1. CuMgVO4 (Cmcm, no. 63): DFT-r2SCAN K/G 2.42, compressional wave velocity 6.78 km/s, transverse wave speed c_T 3.50 km/s, average sound velocity 3.92 km/s, Θ_D 525 K, κ_ph,min 1.6 W m⁻¹ K⁻¹
2. Rb3Mg2Br2Cl5 (I4/mmm, no. 139): r2SCAN+rVV10 K/G 2.17, compressional wave velocity 3.77 km/s, transverse wave speed c_T 2.02 km/s, average sound velocity 2.25 km/s, Θ_D 222 K, κ_ph,min 0.47 W m⁻¹ K⁻¹
3. Zr4AlC3 (P63/mmc): DFT-r2SCAN (remark: metallic, and in good metals electrons carry most of the heat) K/G 1.31, compressional wave velocity 7.53 km/s, transverse wave speed c_T 4.63 km/s, average sound velocity 5.11 km/s, Θ_D 613 K, κ_ph,min 1.5 W m⁻¹ K⁻¹
4. filled skutterudite YOs4P12: DFT-r2SCAN (remark: metallic, and in good metals electrons carry most of the heat) K/G 1.62, compressional wave velocity 6.68 km/s, transverse wave speed c_T 3.89 km/s, average sound velocity 4.31 km/s, Θ_D 515 K, κ_ph,min 1.3 W m⁻¹ K⁻¹
5. Sr3Ga3Al (C2/m, no. 12): DFT-r2SCAN (remark: metallic, and in good metals electrons carry most of the heat) K/G 1.58, compressional wave velocity 4.04 km/s, transverse wave speed c_T 2.36 km/s, average sound velocity 2.62 km/s, Θ_D 257 K, κ_ph,min 0.53 W m⁻¹ K⁻¹
6. Sc3GeC (Pm-3m, no. 221): DFT-r2SCAN (remark: metallic, and in good metals electrons carry most of the heat) K/G 1.23, compressional wave velocity 7.46 km/s, transverse wave speed c_T 4.66 km/s, average sound velocity 5.14 km/s, Θ_D 590 K, κ_ph,min 1.4 W m⁻¹ K⁻¹
7. lithium iodide (P6_3/mmc, no. 194): r2SCAN+rVV10 K/G 1.72, compressional wave velocity 3.12 km/s, transverse wave speed c_T 1.78 km/s, average sound velocity 1.98 km/s, Θ_D 198 K, κ_ph,min 0.42 W m⁻¹ K⁻¹; vs lab value: LiI (Fm-3m): longitudinal speed of sound = 2.85 km/s (298 K), transverse speed of sound = 1.608 km/s (isotropic speed); LiI (NaCl structure, Fm-3m): Debye temperature = 177 K (298 K, from elastic constants, from room-temperature elastic constants)
8. BAM (magnesium aluminum boride): DFT-r2SCAN (remark: metallic, and in good metals electrons carry most of the heat) K/G 1.04, compressional wave velocity 13.2 km/s, transverse wave speed c_T 8.56 km/s, average sound velocity 9.39 km/s, Θ_D 1415 K, κ_ph,min 4.3 W m⁻¹ K⁻¹
9. Pt2AuZn6 (C2/m, no. 12): DFT-r2SCAN (remark: metallic, and in good metals electrons carry most of the heat) K/G 3.29, compressional wave velocity 4.02 km/s, transverse wave speed c_T 1.87 km/s, average sound velocity 2.10 km/s, Θ_D 257 K, κ_ph,min 0.73 W m⁻¹ K⁻¹
10. inverse Heusler Mn2CoSi: DFT-r2SCAN (remark: metallic, and in good metals electrons carry most of the heat) K/G 1.43, compressional wave velocity 6.66 km/s, transverse wave speed c_T 4.00 km/s, average sound velocity 4.43 km/s, Θ_D 589 K, κ_ph,min 1.6 W m⁻¹ K⁻¹
11. CaLaB12 (Fm-3m): DFT-r2SCAN (remark: metallic, and in good metals electrons carry most of the heat) K/G 1.44, compressional wave velocity 9.50 km/s, transverse wave speed c_T 5.71 km/s, average sound velocity 6.31 km/s, Θ_D 868 K, κ_ph,min 2.5 W m⁻¹ K⁻¹
12. Ca2Pt2Zn (Immm, no. 71): DFT-r2SCAN (remark: metallic, and in good metals electrons carry most of the heat) K/G 2.34, compressional wave velocity 4.01 km/s, transverse wave speed c_T 2.09 km/s, average sound velocity 2.34 km/s, Θ_D 253 K, κ_ph,min 0.60 W m⁻¹ K⁻¹
13. C6H18B3Cl6N3Si3 (R3c): r2SCAN+rVV10 K/G 1.90, compressional wave velocity 3.37 km/s, transverse wave speed c_T 1.87 km/s, average sound velocity 2.09 km/s, Θ_D 267 K, κ_ph,min 0.73 W m⁻¹ K⁻¹
14. Cr2Ni9Sn (P4/mmm, no. 123): DFT-r2SCAN (remark: metallic, and in good metals electrons carry most of the heat) K/G 2.21, compressional wave velocity 5.81 km/s, transverse wave speed c_T 3.09 km/s, average sound velocity 3.45 km/s, Θ_D 455 K, κ_ph,min 1.3 W m⁻¹ K⁻¹
15. C8H8N4S (P-1, no. 2): r2SCAN+rVV10 K/G 2.36, compressional wave velocity 3.83 km/s, transverse wave speed c_T 1.99 km/s, average sound velocity 2.23 km/s, Θ_D 313 K, κ_ph,min 0.97 W m⁻¹ K⁻¹
16. CaCu7O12 (Im-3): DFT-r2SCAN (remark: metallic, and in good metals electrons carry most of the heat) K/G 2.54, compressional wave velocity 7.09 km/s, transverse wave speed c_T 3.60 km/s, average sound velocity 4.04 km/s, Θ_D 570 K, κ_ph,min 1.8 W m⁻¹ K⁻¹
17. Ni2IrGe (P4/mmm, no. 123): DFT-r2SCAN (remark: metallic, and in good metals electrons carry most of the heat) K/G 2.18, compressional wave velocity 5.44 km/s, transverse wave speed c_T 2.90 km/s, average sound velocity 3.24 km/s, Θ_D 418 K, κ_ph,min 1.2 W m⁻¹ K⁻¹
18. MgV3O9 (C2/c, no. 15): DFT-r2SCAN K/G 1.57, compressional wave velocity 4.46 km/s, transverse wave speed c_T 2.62 km/s, average sound velocity 2.90 km/s, Θ_D 344 K, κ_ph,min 0.85 W m⁻¹ K⁻¹
19. rubidium chlorate (R3m, no. 160): DFT-r2SCAN K/G 1.77, compressional wave velocity 3.32 km/s, transverse wave speed c_T 1.88 km/s, average sound velocity 2.10 km/s, Θ_D 241 K, κ_ph,min 0.59 W m⁻¹ K⁻¹
20. Ca2Pd2Ga3 (C2/m, no. 12): DFT-r2SCAN (remark: metallic, and in good metals electrons carry most of the heat) K/G 2.09, compressional wave velocity 4.38 km/s, transverse wave speed c_T 2.37 km/s, average sound velocity 2.65 km/s, Θ_D 290 K, κ_ph,min 0.69 W m⁻¹ K⁻¹
21. Ba2Ag3GaAl4 (P-4m2, no. 115): DFT-r2SCAN (remark: metallic, and in good metals electrons carry most of the heat) K/G 2.29, compressional wave velocity 4.01 km/s, transverse wave speed c_T 2.11 km/s, average sound velocity 2.36 km/s, Θ_D 245 K, κ_ph,min 0.56 W m⁻¹ K⁻¹
22. Ca3Bi2Te6 (R-3m, no. 166): r2SCAN+rVV10 K/G 1.58, compressional wave velocity 3.26 km/s, transverse wave speed c_T 1.91 km/s, average sound velocity 2.12 km/s, Θ_D 196 K, κ_ph,min 0.38 W m⁻¹ K⁻¹
23. NaErO2 (C2/c, no. 15): DFT-r2SCAN K/G 1.54, compressional wave velocity 5.39 km/s, transverse wave speed c_T 3.18 km/s, average sound velocity 3.52 km/s, Θ_D 444 K, κ_ph,min 1.2 W m⁻¹ K⁻¹
24. Y2Au5Zn5 (Pmmm, no. 47): DFT-r2SCAN (remark: metallic, and in good metals electrons carry most of the heat) K/G 2.76, compressional wave velocity 3.90 km/s, transverse wave speed c_T 1.93 km/s, average sound velocity 2.16 km/s, Θ_D 244 K, κ_ph,min 0.62 W m⁻¹ K⁻¹